Simulation summary

formula & symmetry & system & method & remark & result & expt. \\
\hline
(100)-oriented yttrium monoaluminate perovskite surface & - & 5.3 Å slab & HSE06@PBE & - & electron affinity 2.2 eV & - \\
W₂S₃Te & P3m1, No. 156 & neutral tellurium vacancy, supercell size: 24 atoms & PBE+D3(BJ) & - & mean outward shift of the defect site's first shell of neighbours -0.090 Å; largest shift of a host atom 0.122 Å & - \\
(100)-oriented Zr₄PtZn surface & C2/m, No. 12 & 16.3 Å slab & DFT (LDA) & - & density of states within about 0.2 eV of the Fermi level 1.119 states/eV per atom & - \\
dibismuth tritelluride & R3̄m, No. 166 & - & MACE-MPA-0+D3(BJ) (machine-learned potential) & - & volume 34 Å³/atom & volume 33.95 Å³/atom (diffraction) \\
(010)-oriented SnGeSb₂Te₅ surface & Cm, No. 8 & 12.4 Å slab & hybrid DFT (HSE06) & - & calculated band gap 0.8 eV & - \\
Lu₃GaO₆ & R3̄, No. 148 & neutral gallium vacancy (site 2 of 2), supercell size: 40 atoms & DFT (PBEsol) & - & net spin moment of the cell 3 μB; largest spin moment on one atom 0.232 μB & - \\
Pd2GeSi & Pmn21 & (100) surface, 6.9 Å film & DFT (PBE) & - & mean distance to the nearest neighbour 2.433 Å; distance between the film's outermost nuclei 5.161 Å; shortest distance between two atoms 2.367 Å & - \\
(010)-oriented NiAsP surface & Pca2₁, No. 29 & 5.6 Å slab & DFT (r2SCAN) & - & surface energy 0.8 J/m2 & - \\
Al2NP & P3m1 & Si substituting for N (site 1 of 3), 1 in 9 & DFT (PBE) & doubtful & net spin moment of the cell 0.013 μB; largest spin moment on one atom 0.002 μB & - \\
(100)-oriented MgZnO₂ surface & Ama2, No. 40 & 4.9 Å slab & DFT (PBE) & - & ionization energy 5.4 eV & - \\
SnSiO₄ & P4̄2₁m, No. 113 & - & RPBE & - & calculated smallest direct gap 1.842 eV & - \\
(110)-oriented thortveitite-type indium pyrosilicate surface & - & 10.4 Å slab & DFT (PBEsol) & - & surface energy 0.9 J/m2 & - \\
B1 zinc monoxide & - & - & DFT (PBEsol) & - & shear modulus (Hill average) 64.28 GPa; Young's modulus (Hill average) 171.7 GPa; elastic constant C11 287.8 GPa; elastic constant C12 117.8 GPa; elastic constant C44 53.24 GPa; Poisson's ratio (Hill average) 0.336 & ZnO (P63mc): shear modulus 44.2 GPa, Young's modulus 123.6 GPa (single crystal, 298 K); ZnO (wurtzite, P63mc): Poisson's ratio 0.353 (single crystal, average computed from measured stiffnesses) \\
2H-WS2 & P63/mmc & Fe substituting for W, 1 in 8 & DFT (PBE) & - & net spin moment of the cell 2 μB; largest spin moment on one atom 2.046 μB & - \\
(112̄0)-oriented Al₄P₃As surface & R3m, No. 160 & 5.9 Å slab & hybrid DFT (HSE06) & - & ionization energy 6.0 eV & - \\
(110)-oriented InLiO surface & P4/mmm, No. 123 & 6.2 Å slab & DFT (LDA) & - & surface energy 0.7 J/m2 & - \\
K3TaNb2O9 & P4mm & neutral O vacancy (site 3 of 6), 30-atom cell & DFT (PBEsol) & doubtful: the moment doesn't fit the electron count, so bands are partly filled on this k-mesh & calculated widest gap near the Fermi level 1.316 eV; calculated gap between filled and empty levels 0.000 eV & - \\
(010)-oriented MgScGe₂ surface & Amm2, No. 38 & 8.1 Å slab & WC & doubtful: it includes the strain energy of another functional's geometry & surface energy 1.2 J/m2 & - \\
(100)-oriented W₂MoSi₆ surface & C2/m, No. 12 & 11.7 Å slab & DFT (PBEsol) & - & surface energy 2.8 J/m2 & - \\
RuNiGe₂ & Pmn2₁, No. 31 & - & PET-OMat-S (machine-learned potential) & without LO-TO splitting & top optical phonon 290 cm-1 & - \\
dipotassium hexaiodorhenate & Fm3̄m, No. 225 & - & DFT (r2SCAN) & doubtful: it includes the strain energy of another functional's geometry & energy of formation -0.9 eV/atom & - \\
(112̄0)-oriented PbSnSeTe surface & R3m, No. 160 & 8.8 Å slab & DFT (LDA) & - & ionization energy 4.9 eV & - \\
Bi₅SbSeTe₈ & Cm, No. 8 & - & PBE+D3(BJ) & - & energy of formation -0.2 eV/atom & - \\
NaSn₂ & C2/m, No. 12 & - & DFT (r2SCAN) & doubtful: it includes the strain energy of another functional's geometry & energy of formation -0.2 eV/atom & formation enthalpy -62.75 kJ/mol (298 K, acid solution calorimetry) \\
1T-SnSSe & - & free-standing 2D crystal, 3 layers thick & PBE+D3(BJ) & - & cleavage energy 0.4 J/m2 & - \\
copper thiogallate & Cm, No. 8 & magnesium substituting for copper, 25% Mg-doped, under -1% (101̄0) epitaxial strain & DFT (LDA) & - & density of states within about 0.4 eV of the Fermi level 0.189 states/eV per atom & - \\
Mg₅ZnO₆ & P4̄m2, No. 115 & - & DFT (PBE) & - & density 2.624 g/cm³; mean distance to the nearest neighbour 1.988 Å; lattice constant a 5.640 Å; lattice constant c 5.626 Å; mean distance from Mg to its 4 nearest neighbours 1.989 Å; mean distance from Zn to its 4 nearest neighbours 2.011 Å & - \\
PbGeS₃ & - & neutral lead vacancy in a sheet, supercell size: 20 atoms & PBE+D3(BJ) & doubtful & ionization energy 6.1 eV & - \\
(100)-oriented CsNa₂BO₃ surface & Pmmn, No. 59 & 5.9 Å slab & DFT (PBE) & - & electron affinity 1.1 eV & - \\
(010)-oriented CoWP surface & Pnma, No. 62 & 7.5 Å slab & DFT (PBE) & - & work function 4.8 eV & - \\
metallic lithium & Im3̄m, No. 229 & neutral carbon interstitial defect, supercell size: 54 atoms & DFT (PBEsol) & - & density of states within about 0.4 eV of the Fermi level 0.468 states/eV per atom & - \\
Hf₂ZrS₄TeSe & Cm, No. 8 & - & PBE+D3(BJ) & - & density 6.035 g/cm³; mean distance to the nearest neighbour 2.586 Å; lattice constant a 6.369 Å; lattice constant b 11.04 Å; lattice constant c 6.130 Å; β of the conventional cell 92.22 ° & - \\